First-principles data

Ta3AlB8 (No. 191)
functional: r2SCAN
energy of formation: -0.51 eV/atom

Zr2AlN (No. 166)
functional: PBEsol
elastic constant C13: 93.50 GPa
elastic constant C33: 240.5 GPa
elastic constant C44: 82.34 GPa
Poisson's ratio (Hill average): 0.258
longitudinal speed of sound in a polycrystal: 6.714 km/s
transverse speed of sound in a polycrystal: 3.834 km/s

Pd3PtSn4 (No. 6)
functional: LDA
density of states within about 0.2 eV of the Fermi level: 0.263 states/eV per atom

Cd2HgZn2Te5 (No. 160)
functional: r2SCAN
hole mass (harmonic mean over directions): 0.199 m_e

LaY2In (No. 25)
functional: PBEsol
lowest optical phonon at the zone centre (negative if imaginary): 74.92 cm⁻¹

YGaI4 (No. 12)
functional: vdW-DF3-opt1
remark: without LO-TO splitting
top optical phonon: 177 cm-1

YAuIn5 (P4/mmm)
functional: PET-OMAD-S (machine-learned potential)
lowest optical phonon at the zone centre (negative if imaginary): 51.77 cm⁻¹

GaAl2BP4 (No. 156), +0.5% isotropic strain within the (0001) plane
functional: PBEsol
strain normal to the (0001) plane: -0.199 %

WGe5C6 (No. 21), P = 12 GPa
functional: PBEsol
remark: without LO-TO splitting
top optical phonon: 806 cm-1

LiAgGa2S4 (No. 121), -1.2% isotropic strain within the (001) plane
functional: r2SCAN
lowest optical phonon at the zone centre (negative if imaginary): 59.66 cm⁻¹

In4NPAs2 (No. 82)
functional: HSE06
computed smallest direct gap: 0.201 eV

strontium disilicide (SrSi2) (No. 166)
functional: HISS
remark: doubtful: it includes the strain energy of another functional's geometry
energy relative to the I41/amd structure: -46.78 meV/atom

NbSnS2Se2 (P-6m2), at 1 GPa
functional: rVV10
remark: without LO-TO splitting
top optical phonon: 349 cm-1

Mg2KInS4 (No. 121)
functional: HSE06
computed smallest direct gap: 3.402 eV

SrCaAl4O8 (No. 6)
functional: r2SCAN
density: 4.019 g/cm³
mean distance to the nearest neighbour: 1.958 Å
lattice constant a: 5.599 Å
lattice constant b: 3.796 Å
lattice constant c: 7.209 Å
β of the conventional cell: 101.3 °

KCaClBr2 (No. 63)
functional: TM
mean electron mass: 0.73 m_e

Pt6SiGe (No. 121)
functional: LDA
density of states within about 0.2 eV of the Fermi level: 0.272 states/eV per atom

SrCaGe (No. 216)
functional: PBEsol
lowest optical phonon at the zone centre (negative if imaginary): 134.6 cm⁻¹

TaRhPtZn (No. 119)
functional: PET-OMat-S (machine-learned potential)
remark: without LO-TO splitting
top optical phonon: 189 cm-1

Hf4ZnInN2 (No. 187)
functional: r2SCAN
volume: 16.1 Å³/atom

NaLi2S9 (Imm2)
functional: r2SCAN
energy of formation: -0.52 eV/atom

TlInMo2O8 (No. 164)
functional: LDA
lowest optical phonon at the zone centre (negative if imaginary): -57.67 cm⁻¹

Ca2AgIn (No. 123)
functional: PET-OMat-S (machine-learned potential)
lowest optical phonon at the zone centre (negative if imaginary): 26.70 cm⁻¹

FeAl3 (P42/mnm), on the lattice of FeIn3
functional: HSE06
computed smallest direct gap: 1.095 eV

Cu2ZnSnS4 (P-42m), -2.4% biaxial strain in the (001) plane
functional: PBEsol
remark: without LO-TO splitting
top optical phonon: 333 cm-1
experimental value: unstrained Cu2ZnSnS4 (I-4): highest zone-centre phonon 352 cm⁻¹ (single crystal, polarised Raman scattering)

MgZnGe2As4 (No. 7)
functional: HSE06
highest zone-centre vibration of the computed cell: 306.2 cm⁻¹
energy of mixing from ZnGeAs2 and MgGeAs2 in the Pna21 structure: 6.863 meV/atom

Hf4AsC2S (No. 187)
functional: HSE06
computed band gap: 0.00 eV

Ir2CuSn (No. 225)
functional: HSE06
energy of formation: -0.15 eV/atom

AgHgAlTe3 (No. 8)
functional: PET-OMat-S+D3(BJ) (machine-learned potential)
energy of formation: -0.19 eV/atom

HfAuCd2 (No. 216)
functional: SCAN
density of states within about 0.2 eV of the Fermi level: 0.355 states/eV per atom
mean Fermi velocity: 6.798 10⁵ m/s

CaGaGeH (No. 156)
functional: HSE06
computed smallest direct gap: 1.675 eV

B7NSb6 (No. 119)
functional: HSE06
volume: 16.0 Å³/atom